1. germanium(II) selenide in Imm2, (100)-oriented surface, 11.3 Å film: DFT (LDA) electron affinity (EA) 4.50 eV [experiment: GeSe (Pnma): electron affinity 4.27 eV (ionisation energy less the band gap)]
2. ZnTi<sub>3</sub>N in Cmcm: r2SCAN-L N(E) within ~0.4 eV of E<sub>F</sub> 0.705 states/eV per atom
3. GaIr<sub>2</sub>Ti in I4/mmm, neutral B interstitial, 32-atom cell: r2SCAN+SOC N(E) within ~0.4 eV of E<sub>F</sub> 0.274 states/eV per atom
4. Zn<sub>2</sub>Mg<sub>2</sub>CsAs<sub>3</sub> in P-4m2, Sr at the Cs position, 1 in 4: DFT-HSE06 (remark: doubtful: it includes the strain energy of another functional's geometry) substitution energy 0.57 eV
5. Mo<sub>3</sub>Ta<sub>5</sub> in P4/mmm, neutral Mo-on-Ta antisite defect (site 3 of 3), 32-atom cell: DFT (LDA) N(E) within ~0.4 eV of E<sub>F</sub> 0.868 states/eV per atom
6. HfNi2Si2 in I4/mmm, Ru substituting for Hf, 1 in 5: DFT-r2SCAN substitution energy 3.06 eV
7. Zn<sub>2</sub>Rh<sub>3</sub>Mo in P4/mmm, (110)-oriented surface, 8.0 Å film: HSEsol calculated band gap 0.00 eV
8. Al<sub>2</sub>LaC<sub>2</sub> in P-3m1: vdW-DF3-opt1 (remark: doubtful: it includes the strain energy of another functional's geometry) formation energy -0.35 eV atom⁻¹
9. Ni<sub>2</sub>PdCo in P3m1, (11-20)-oriented surface, 7.7 Å film: DFT-PBEsol surface energy 2.24 J/m2
10. Nb<sub>2</sub>Ti<sub>2</sub>ZrN<sub>5</sub> in I4mm: r2SCAN+D3(BJ) cell volume per atom 10.5 Å^3/atom
11. Pt<sub>4</sub>SrP<sub>6</sub> in C2/c, La at the Sr position, 1 in 4: DFT-PBEsol substitution energy -0.39 eV
12. Co<sub>2</sub>La in P6/mmm, (11-20)-oriented surface, 9.7 Å film: AM05 E<sub>vac</sub> − E<sub>F</sub> 2.80 eV